Simulation summary

Formula	Symmetry	Case	Method	Remark	Result	expt.
MgCN2	R-3m	Ce on Mg's site, in the growth that favours it most	r²SCAN with HSE06 band edges	-	formation energy E_f of the defect with charge 0 for a Fermi level at the top of the valence band 2.94 eV	-
La₂Ir₄Ga₃Al	#115	-	r²SCAN	-	V_zz at the La nucleus -0.27 ×10²¹ V/m²; (V_xx − V_yy)/V_zz at the La site 0.93; absolute value of eQV_zz/h at the lanthanum nucleus 1.34 MHz; frequency of the uppermost La NQR line 0.262 MHz	-
Cu2ZnGeSe4	I-4	on the r2SCAN structure	G0W0 and the Wannier-Mott model, for the lowest exciton, which may be dark or indirect	with the binding by the Wannier–Mott model	theoretical optical band gap 0.91 eV	band gap = 1.38 eV (powder, diffuse reflectance)
thortveitite-type Mg₂P₂O₇	-	Cu_Mg defect	HSE06	-	(1+/0) donor level above the valence band 0.23 eV; (1+/0) donor level below the conduction band 7.26 eV	-
MnP₂S₆	#146	-	r²SCAN + spin-orbit coupling	-	MAE per unit volume -0.036 MJ/m³; magnetic anisotropy energy (MAE) -0.042 meV per magnetic atom	-
Si/a-Sc₀.₇Ca₀.₃O₁.₃₅ interface	-	-	r²SCAN	a learned potential made the glass; this method failed its lab check	insulator density 3.400 g cm⁻³; electronic contribution to the insulator's dielectric constant 3.815	-
ordered CaTe₀.₂₅Se₀.₇₅	#13	-	r²SCAN+rVV10 and r²SCAN	-	hole-polaron mass m_pol 0.77 m_0	-
Zr₃Co₂Ir	#65	-	r²SCAN + spin-orbit coupling	-	MAE per unit volume 1.65 MJ/m³; magnetic anisotropy energy (MAE) 0.53 meV per magnetic atom; anisotropy field 13 T; magnetic hardness parameter κ 4.55; theoretical limit of the magnetic energy product (BH)_max 20 kJ/m³	-
Y₄InS₂	#63	-	r²SCAN+rVV10	-	electron population outside the atomic regions per formula unit 0.18	-
HgAl₂GeI₈	#12	-	r²SCAN+rVV10	-	V_zz at the Hg nucleus 3.99 ×10²¹ V/m²; (V_xx − V_yy)/V_zz at the Hg site 0.69; absolute value of eQV_zz/h at the mercury nucleus 37.3 MHz; frequency of the uppermost Hg NQR line 20.1 MHz	-
LaAuAl₆	#123	-	r²SCAN	-	absolute value of eQV_zz/h at the gold nucleus 153 MHz; frequency of the uppermost Au NQR line 76.4 MHz	-
InGa2Sb3	Cc	Sb on In's site	DD-RSH-CAM	-	(2+/1+) double donor level above the valence band 0.35 eV; (2+/1+) double donor level below the conduction band 0.39 eV	-
Mn2Rh3Ir2	C2/m	-	r²SCAN + spin-orbit coupling	-	orbital moment μ_L of Mn for spins parallel to [0.69 0 1] 0.054 μ_B; orbital moment μ_L of Ir for spins parallel to [0.69 0 1] -0.012 μ_B; m_orb(Mn) for M ∥ [3 0 4̄] 0.042 μ_B; m_orb(Ir) for M ∥ [3 0 4̄] 0.012 μ_B	-
bilayer with BiBrTe on top of MoSi₂N₄	-	-	HSE06 with a spin-orbit shift	-	theoretical energy gap of MoSi₂N₄ 2.396 eV; theoretical energy gap of BiBrTe 1.226 eV	-
Fe₂Co₂Ni	#139	-	r²SCAN + spin-orbit coupling	-	m_orb(Fe) for M ∥ c 0.055 μ_B; Fe orbital moment for magnetization along the b axis 0.051 μ_B	-
ordered Hf₀.₇₅Zr₀.₂₅O₂	#1	Nb_Zr defect	r²SCAN with HSE06 band edges	-	ZPL energy for hole capture by the 0 charge state 3.93 eV	-
Sr₂NF	#227	N_F defect, in the growth environment that most promotes this defect	r²SCAN with HSE06 band edges	further charges may be stable	energy of defect formation with the Fermi level at the gap centre 1.24 eV	-
Ba₂AlTe₄	#11	free holes	r²SCAN + spin-orbit coupling	The undoped crystal's own electrons and holes change the coefficient by 10 μV/K or more up to 10²⁰ per cm³ at 300 K, up to 10²¹ at 600 K and up to 10²¹ at 900 K, and the second set's often at heavier doping and lower temperature too. Those values, of which some even have their sign reversed, hang on the overlap, and on giving electrons and holes the same relaxation time. r2SCAN can close a real gap. HSE06 gives these bands no gap	thermopower S with 1e+21 carriers/cm³ at room temperature -2 uV/K	-
SrCa₂Te₃	#164	-	HSE06 + spin-orbit coupling	-	intrinsic σ/τ at 900 K 2.8e-05 ×10¹⁸ per Ω m s	-
AuSbS₂	#2	-	r²SCAN+rVV10	-	V_zz at the Au nucleus -48.2 ×10²¹ V/m²; (V_xx − V_yy)/V_zz at the Au site 0.27; absolute value of eQV_zz/h at the gold nucleus 638 MHz; frequency of the uppermost Au NQR line 323 MHz	-
Ba₃ZnNb₂O₉	#164	La_Ba defect, 1a site (0, 0, 0), most favorable growth conditions for the defect	r²SCAN with HSE06 band edges	further charges may be stable	energy of defect formation with the Fermi level at the gap centre -0.76 eV	-
Sr₂AuIn₂	#38	-	r²SCAN	-	V_zz at the Au nucleus 37.6 ×10²¹ V/m²; (V_xx − V_yy)/V_zz at the Au site 0.21; absolute value of eQV_zz/h at the gold nucleus 497 MHz; frequency of the uppermost Au NQR line 250 MHz	-
Ru₄Al₃B₂	#123	free holes	HSE06 + spin-orbit coupling	-	thermopower S with 1e+18 carriers/cm³ at 900 K 3 uV/K; thermopower S with 1e+19 carriers/cm³ at 900 K 3 uV/K; thermopower S with 1e+20 carriers/cm³ at 900 K 3 uV/K; thermopower S with 1e+21 carriers/cm³ at 900 K 4 uV/K	-
Mg₈RhIr₂	#71	-	r²SCAN	-	(V_xx − V_yy)/V_zz at the Rh site 0.57; V_zz at the Ir nucleus -9.02 ×10²¹ V/m²; (V_xx − V_yy)/V_zz at the Ir site 0.76; absolute value of eQV_zz/h at the iridium nucleus 178 MHz; frequency of the uppermost Ir NQR line 97.2 MHz	-